Calculated properties

compound	space group	system	theory	remark	volume per atom [Å3/atom]	lab value
Cu$_6$PbWSe$_8$	F-43m, No. 216	-	SG4	-	22	-
C$_7$H$_7$NO$_3$S	P-1, No. 2	-	r2SCAN+D3(BJ)	-	10	volume = 10.10 Å³/atom (120 K, diffraction)
Ca$_2$HfNbSe$_6$	P4/mmm, No. 123	-	MACE-MPA-0 (machine-learned potential)	-	27	-
K$_2$HgSiSe$_4$	I-42m, No. 121	-	LDA	-	25	-
SnGaF5	Immm	-	SevenNet-l3i5 (machine-learned potential)	-	16	-
Ag$_2$Sn$_5$	C2/m, No. 12	-	AM05	-	24	-
Pt$_5$Ni	P4/mmm, No. 123	ferromagnetically ordered	PBEsol	-	14	-
In$_2$Si$_2$O$_7$	P2$_1$/m, No. 11	-	r2SCAN	-	12	In2Si2O7 (C2/m): volume = 11.89 Å³/atom (300 K, diffraction)
Be$_2$SnPbAs$_4$	I-4, No. 82	-	PET-OMAD-S (machine-learned potential)	-	22	-
K$_2$MnGeF$_6$	R-3, No. 148	(0001) biaxial strain, ε = +1%	PBEsol	-	16	-
HfPd$_4$Al$_3$	R-3m, No. 166	-	PBEsol	-	15	-
CdZn6Se7	R3m	-	Stillinger-Weber (force field)	-	23	-
cubic perovskite SrNbO$_3$	Pm-3m, No. 221	(001) biaxial strain, ε = +1%	MACE-MPA-0 (machine-learned potential)	-	14	unstrained SrNbO3 (Pnma): volume = 13.07 Å³/atom (diffraction)
Pt3AgAu	Cm	R3m order	PBEsol	-	16	-
ZrPd$_6$Ga	Cmmm, No. 65	ordered P4/mmm structure	PBEsol	doubtful: it relaxed to a cell whose proportions differ from the given one's by over 8%	15	-
KRuO$_3$	Pm-3m, No. 221	-	r2SCAN	-	12	-